{"formula": "orthorhombic ordered Sn0.25Si0.75O2", "sg": "Cmmm", "case": "constrained to the SnGe3O8 lattice", "xc": "HSE06@PBE", "theoretical E_gap [eV]": 3.3}
{"formula": "orthorhombic In4GaP2As3", "sg": "Imm2", "case": "biaxial ε_∥ = +1%, (100) plane", "xc": "PBEsol", "theoretical E_gap [eV]": 0.0}
{"formula": "WS2", "sg": "P63/mmc", "case": "+2.4% uniaxial strain along [11-20]", "xc": "PBE+D3(BJ)", "theoretical E_gap [eV]": 0.9, "experiment": "unstrained WS2 (2H, P63/mmc): band gap = 1.3 eV (indirect)"}
{"formula": "stishovite (silica)", "xc": "GW (G₀W₀@LDA)", "theoretical E_gap [eV]": 8.3, "experiment": "optical gap = 8.75 eV (single crystal, 290 K, optical absorption threshold)"}